DFT results

Crystal & Symmetry & Case & Functional & Remark & Result & measured \\
\hline
trigonal Mg$_{4}$V$_{2}$O$_{9}$ & P-3c1 & - & r2SCAN & - & crystallographic density D$_{x}$ 3.83 g/cc; decomposition energy ΔE$_{d}$ (compound minus competing phases) 70 meV per atom; cohesive energy per atom 5.57 eV per atom & - \\
triclinic nickel metavanadate & - & - & r2SCAN+U & - & formation energy per atom -2.11 eV per atom & - \\
rhombohedral Ta$_{2}$O$_{3}$F$_{3}$ & R-3m & - & r2SCAN & - & cell volume per atom 15.6 Å^3/atom & - \\
calciotantite (CaTa$_{4}$O$_{11}$) & - & - & r2SCAN & - & crystallographic density D$_{x}$ 7.58 g/cc; decomposition energy ΔE$_{d}$ (compound minus competing phases) -13 meV per atom; cohesive energy per atom 7.29 eV per atom & density = 7.58 g/cm³ (directly measured density) \\
tetragonal LiSiBS$_{4}$ & I-4 & - & r2SCAN+rVV10 & - & total magnetic moment per atom 0.00 Bohr magnetons per atom & - \\
trigonal BaIr$_{2}$O$_{6}$ & P-31m & - & HSE06 & - & computed minimum direct band gap 1.38 eV & - \\
RbAu & Fm-3m & - & r2SCAN & - & shear modulus G 5 GPa; Young's modulus E 13 GPa & - \\
rhombohedral CaBi$_{6}$S$_{4}$ & R-3m & - & r2SCAN & - & formation energy per atom -0.59 eV per atom & - \\
orthorhombic Ti$_{2}$Ta$_{2}$O$_{9}$ & Pmmn & temperature: 300 & r2SCAN & - & c-axis lattice thermal conductivity at room temperature from the Boltzmann transport equation with r2SCAN 5.19 W/m·K & - \\
Li8ZrW6N12 & P-31m & temperature: 300 & Boltzmann equation in PET-MAD, on a structure that the potential relaxed and DFT didn't & - & Γ$_{4ph}$/Γ$_{total}$ of heat-carrying modes (300 K, BTE, ML potential) 5.4 %; thermal-conductivity-weighted median phonon mean free path at room temperature from the BTE with a machine-learning interatomic potential 95.5 nm; lattice contribution to the a-axis thermal conductivity at room temperature (MLFF + BTE) 45.88 W/m·K; MLIP-based phonon thermal conductivity in the b direction at room temperature from Boltzmann transport theory 45.88 W/m·K; lattice thermal conductivity κ$_{L}$ in the c direction at room temperature from the phonon BTE with a machine learning interatomic potential 5.18 W/m·K & - \\
rhombohedral ordered Bi$_{2}$Te$_{2.5}$S$_{0.5}$ & R-3m & - & r2SCAN+rVV10 & - & crystallographic density D$_{x}$ 7.48 g/cc; decomposition energy ΔE$_{d}$ (compound minus competing phases) 3 meV per atom; cohesive energy per atom 2.88 eV per atom & - \\
monoclinic InSi$_{2}$P(011) surface & P2$_{1}$/m & - & r2SCAN+rVV10 & - & E$_{surf}$ 1.22 J m-2 & - \\
trigonal Co$_{4}$Cr$_{2}$O$_{9}$ & P321 & - & HSE06 & - & computed band-gap energy 3.43 eV & - \\
cubic LiMgPt & F-43m & - & r2SCAN & - & total magnetic moment per atom 0.00 Bohr magnetons per atom & - \\
Zn3BeS4 & P-43m & temperature: 300 & Boltzmann equation in r2SCAN & - & average κ$_{L}$ at room temperature (BTE, r2SCAN) 18.13 W/m·K; lowest directional κ$_{L}$ at room temperature (r2SCAN) 18.1 W/m·K; κ$_{L}$ anisotropy (max/min) at room temperature from the r²SCAN phonon BTE 1.00; mean fractional phonon linewidth at room temperature from r²SCAN Boltzmann transport calculations 0.80 %; wave-like tunneling fraction of the lattice thermal conductivity at room temperature from the Boltzmann transport equation with r2SCAN 1.00 % & - \\
monoclinic Ag$_{2}$PtO$_{3}$ & C2/m & - & r2SCAN & - & computed band-gap energy 0.15 eV & - \\
triclinic Tl$_{2}$Hg$_{4}$GaCl$_{9}$ & P-1 & - & HSEsol & - & electronic part of the relative permittivity (ε$_{el}$) 3.42; minimum optical phonon frequency at q = 0 11 cm-1; wavenumber of the highest vibrational mode at the Brillouin zone center with TO–LO splitting 408 cm-1 & - \\
tetragonal Mo$_{2}$B (dimolybdenum boride) & I4/m & - & r2SCAN & - & cell volume per atom 12.2 Å^3/atom & Mo2B (I4/mcm): volume = 12.15 Å³/atom (diffraction) \\
hexagonal ScW$_{4}$C$_{5}$(0001) surface & P6$_{3}$/mmc & - & r2SCAN & - & E$_{surf}$ 3.59 J m-2 & - \\
orthorhombic Cu$_{5}$NiGa$_{2}$S$_{8}$ & Imm2 & - & r2SCAN & - & hyperbolic bandwidth 0.00 eV; chroma in the L*a*b* color space 8; perceptual lightness L* 45; CIE a* 5; color coordinate b* -7; plasma energy (minimum over polarisation directions) 1.68 eV & - \\
rhombohedral Pb$_{2}$HfTiO$_{6}$ & R3 & - & HSE06 & - & computed minimum direct band gap 3.92 eV; computed E$_{g}$ (with SOC) 3.66 eV & - \\
rhombohedral PbSnS$_{2}$(10-17) surface & R-3m & - & r2SCAN & - & E$_{surf}$ 0.13 J m-2 & - \\
hexagonal ordered W$_{0.75}$Mo$_{0.25}$Te$_{2}$ & P6$_{3}$/mmc & temperature: 300 & Boltzmann equation in r2SCAN+rVV10 & relaxed again to a c axis 6% shorter than its try's & average κ$_{L}$ at room temperature (BTE, r2SCAN) 14.77 W/m·K; lowest principal lattice thermal conductivity at room temperature from the phonon Boltzmann equation with r2SCAN force constants 2.52 W/m·K; κ$_{L}$ anisotropy (max/min) at room temperature from the r²SCAN phonon BTE 8.29; mean fractional phonon linewidth at room temperature from r²SCAN Boltzmann transport calculations 0.40 %; wave-like tunneling fraction of the lattice thermal conductivity at room temperature from the Boltzmann transport equation with r2SCAN 1.00 % & - \\
orthorhombic Ba$_{2}$PtO$_{3}$ & Immm & - & r2SCAN & - & total magnetic moment per atom 0.00 Bohr magnetons per atom & - \\